formula & symmetry & functional & cell volume per atom [Å3/atom] & measured \\
\hline
tetragonal VRh$_{3}$In$_{2}$ & P4/mmm, tetragonal & r²SCAN & 15.6 & - \\
triclinic GeAsP & P1, triclinic & r²SCAN+rVV10 & 22.3 & - \\
tetragonal Mg$_{2}$Pt$_{9}$Ag & P4/mmm, tetragonal & r²SCAN & 15.3 & - \\
trigonal ErYO$_{2}$(CN$_{2}$) & P3m1, trigonal & r²SCAN & 13.7 & - \\
orthorhombic Cs$_{3}$ScSb$_{2}$ & Ibam, orthorhombic & r²SCAN+rVV10 & 46.5 & - \\
monoclinic Au$_{5}$Al$_{3}$ & Cm, monoclinic & r²SCAN & 17.6 & - \\
cubic LaCu$_{3}$Cr$_{4}$O$_{12}$ & Im-3, cubic & r²SCAN+U & 9.8 & - \\
orthorhombic ZrPt & Pnma, orthorhombic & r²SCAN & 19.1 & ZrPt (Pm-3m): volume 18.13 Å³/atom (diffraction) \\